Calculations on VSnO4 in Cmmm with vdW-DF2 yield an atomic volume of 12 Å^3/atom.

With MACE-MPA-0+D3(BJ) (machine-learned potential), we obtain for TiLiSi2O6 pyroxene an atomic volume of 11 Å^3/atom.

With HSE06, we obtain for CoLa2Ba in P-3m1, trigonal an atomic volume of 37 Å^3/atom.

Calculations on SnLa2BaO6 in P21/c, monoclinic with r2SCAN yield an atomic volume of 16 Å^3/atom.

With PBEsol, we obtain for Ag4CaBa3Se2Te2F4 in I4mm, tetragonal an atomic volume of 22 Å^3/atom.

With MACE-MPA-0 (machine-learned potential), we obtain for Sn3Ge2C3 in R3m, rhombohedral an atomic volume of 18 Å^3/atom.

Calculations on AlIn3Sb3As in Pm, monoclinic with r2SCAN yield an atomic volume of 32 Å^3/atom.

With r2SCAN, we obtain for ZrTiPdIn in P4mm an atomic volume of 19 Å^3/atom.

With PBEsol, we obtain for Al3IrCa3Si2 in P-62m, hexagonal an atomic volume of 19 Å^3/atom.

Calculations on AlCr2 in P-3m1, trigonal with r2SCAN yield an atomic volume of 12 Å^3/atom.

With PET-MAD-S 1.6 (machine-learned potential), we obtain for NbK2FrO4 in I-42m, tetragonal an atomic volume of 22 Å^3/atom.

With PBEsol, we obtain for Bi2SnZn in I-42d, tetragonal an atomic volume of 34 Å^3/atom.

Calculations on Cu5Ni2Pt in I4/mmm, tetragonal with r2SCAN yield an atomic volume of 12 Å^3/atom.

Calculations on Ga6Sr in P4/mmm, tetragonal with PBEsol yield an atomic volume of 21 Å^3/atom.

Calculations on Ti3Ni4Ge2SnSi in Imm2, orthorhombic with r2SCAN yield an atomic volume of 14 Å^3/atom.

Calculations on Al6Zn3La2 in P-62m, hexagonal with r2SCAN yield an atomic volume of 20 Å^3/atom.

Calculations on Ni3Ti3GeSi2 in P-62m, hexagonal with MACE-MPA-0 (machine-learned potential) yield an atomic volume of 14 Å^3/atom.

Calculations on SnAg2S2Te in Cmc21, orthorhombic with PET-OMAD-S+D3(BJ) (machine-learned potential) yield an atomic volume of 25 Å^3/atom.

Calculations on Cu2UAs2 in P-3m1, trigonal with PBEsol yield an atomic volume of 18 Å^3/atom.

Calculations on CoTiSi in Pnma, orthorhombic with PBEsol yield an atomic volume of 13 Å^3/atom.

With SCAN+rVV10, we obtain for PtMnSe2S2 in P2/m, monoclinic (remark: not the ground state) an atomic volume of 20 Å^3/atom.

With SevenNet-l3i5 (machine-learned potential), we obtain for beta-molybdenum digermanide in I4/mmm, tetragonal an atomic volume of 15 Å^3/atom. In experiments on MoGe2 (Pnma), the volume is 15.65 Å³/atom (diffraction).

Calculations on Zn3Mg2S5 in I-4m2, tetragonal with SevenNet-0 (machine-learned potential) yield an atomic volume of 21 Å^3/atom.

With MACE-MPA-0 (machine-learned potential), we obtain for CdMgSe2 in I-42d, tetragonal an atomic volume of 29 Å^3/atom.